Simulation summary

Ti2GeO5 in Pmmn; HSE; mean atomic volume 12.4 Å3/atom
TcNi6Ga in P4/mmm; r²SCAN; mean atomic volume 11.2 Å3/atom
La2PtGe in P2_1/m; r²SCAN; mean atomic volume 26.8 Å3/atom
La2Cu2Hg in Cmmm; r²SCAN; mean atomic volume 24.0 Å3/atom
NaSrGaF6 in P2_12_12_1; r²SCAN; mean atomic volume 14.1 Å3/atom
Ba2Ge3O8 in C2/m; r2SCANh; mean atomic volume 13.6 Å3/atom
Nb3Mo in Pm-3m; r²SCAN; mean atomic volume 17.9 Å3/atom
RbCOF3 in P21/c; HSE06+D3; mean atomic volume 15.5 Å3/atom
ZnIn2SnP4 in I-4; r²SCAN; mean atomic volume 24.1 Å3/atom
tetragonal perovskite PbTiO3; r2SCANh; mean atomic volume 13.2 Å3/atom [expt.: volume 12.62 Å³/atom (298 K, diffraction)]
PaSc2Fe in Cmcm; r²SCAN; mean atomic volume 21.2 Å3/atom
AgTaS2 in P6_3/mmc; r2SCAN+rVV10; mean atomic volume 18.6 Å3/atom
NO3Cl in P2_12_12_1; r2SCAN+D4; mean atomic volume 15.5 Å3/atom
Mg3Ag7Ga2 in I4/mmm; r²SCAN; mean atomic volume 17.3 Å3/atom
Li5MgIn2 in P4_2/mcm; r²SCAN; mean atomic volume 18.9 Å3/atom
CuHg2AlS4 in I-4; B3LYP; mean atomic volume 23.1 Å3/atom